Calculations on trigonal CuInPd2 (P3m1) (constrained to the Ag2CuIn lattice) with PBEsol yield a mean distance to the nearest neighbour of 2.673 Å and a mean distance from the Pd site to its 12 nearest neighbours of 2.822 Å. With r2SCAN, we obtain for hexagonal GaZr (P-6m2) (constrained to the HfZr lattice) a density of states within about 0.2 eV of the Fermi level of 1.192 states/eV per atom and a mean Fermi velocity of 3.458 10⁵ m/s. With HSE06@PBE, we obtain for sinoite (disilicon dinitride oxide) ((100) biaxial strain, ε∥ = +3%, ε⊥ = 0) a theoretical smallest direct gap of 6.064 eV. Calculations on β′-AlNi2Ti with PBEsol yield a volume of 12.4 Å³/atom. Calculations on monoclinic B8MnW (P2/m) with LAK (remark: doubtful: it includes the strain energy of another functional's geometry) yield an energy of formation of -0.05 eV/atom. With PET-OMat-S (machine-learned potential), we obtain for CdZn3Te4 (Cm) (-1.5% biaxial strain in the (001) plane) an energy relative to the unstrained cell of 2.794 meV/atom and a mean in-plane stress, positive in tension of -0.970 GPa. Calculations on tetragonal niobium arsenide (I4_1md) with PBEsol yield an elastic constant C44 of 88.43 GPa. Calculations on orthorhombic O8PbSn3 (Cmmm) with r2SCAN+rVV10 (remark: without LO-TO splitting) yield a top optical phonon of 747 cm-1. With PBEsol, we obtain for Ba2Hf2As3Br3 (P-6m2) (on the lattice of Ba2Hf2P3Br3) a density of states within about 0.2 eV of the Fermi level of 0.326 states/eV per atom. Calculations on monoclinic NbO5Ta (C2/m) (C2/m ordering, 0% unlike pairs) with r2SCAN yield a lattice constant a of 8.663 Å, a lattice constant b of 6.802 Å, a lattice constant c of 8.380 Å, a density of 4.829 g/cm³, a mean distance to the nearest neighbour of 1.860 Å and a β of the conventional cell of 99.70 °. With r2SCAN+rVV10, we obtain for CdI2-type hafnium ditelluride a volume of 30.9 Å³/atom. With r2SCAN, we obtain for orthorhombic AlGaMn2 (Pmmm) (opposite spins on successive (010) layers) a density of states within about 0.4 eV of the Fermi level of 0.397 states/eV per atom and a largest spin moment on one atom of 3.148 μB. With PBE0@PBE, we obtain for wurtzite GaP (P63mc) (+0.8% uniaxial strain along [11-20]) a theoretical band gap of 2.72 eV. Experimentally, GaP (P63mc) has a band gap of 2.19 eV (nanostructure, film, 10 K, photoluminescence excitation). With MACE-MPA-0 (machine-learned potential), we obtain for AgH2AlCO5 (Imma) a lowest optical phonon at the zone centre (negative if imaginary) of -34.27 cm⁻¹. With GW (G₀W₀@LDA), we obtain for cuprite (cuprous oxide) (ε_biax = +1.5% in the (001) plane) a theoretical smallest direct gap of 1.328 eV. As measured, unstrained Cu2O (Pn-3m) has a band gap of 2.17 eV (0 K, direct). Calculations on monoclinic Al2Ga4InN8Y (Pm) (ε_[100] = +2.4%, uniaxial) with GLLB-SC yield a theoretical band gap of 2.61 eV. With MACE-MPA-0+D3(BJ) (machine-learned potential), we obtain for tetragonal PbTiO3 (P4mm) a volume of 13.5 Å³/atom. Experiment gives it a volume of 12.63 Å³/atom (diffraction). Calculations on triclinic Cu2S3SeSnZn (P1) (ε_[010] = +2.4%, uniaxial) with r2SCAN yield a longest distance from Zn to its first shell of neighbours of 2.453 Å and a mean transverse strain of -0.908 %. With SevenNet-l3i5+D3(BJ) (machine-learned potential), we obtain for half-Heusler PdSbSc (ε_biax = +0.75% in the (110) plane) (remark: without LO-TO splitting) a top optical phonon of 219 cm-1. With PBEsol, we obtain for tetragonal F4FeKNa (I4mm) a largest spin moment on one atom of 3.235 μB. Calculations on monoclinic Ge4Ni2PdPt (Pm) with PBE yield a density of states within about 0.2 eV of the Fermi level of 0.314 states/eV per atom. With r2SCAN+D3(BJ), we obtain for hexagonal ReS2Se2W (P-6m2) (ε_biax = +2.25% in the (0001) plane) a density of states within about 0.2 eV of the Fermi level of 0.619 states/eV per atom, an energy relative to the unstrained cell of 9.061 meV/atom and a mean in-plane stress, positive in tension of 2.788 GPa. Calculations on rhombohedral Al2Ga2InSb5 (R3m) with PET-OMat-S (machine-learned potential) (remark: without LO-TO splitting) yield a top optical phonon of 310 cm-1. Calculations on monoclinic BGa2InN4 (Pm) with SevenNet-l3i5 (machine-learned potential) yield a volume of 11.2 Å³/atom.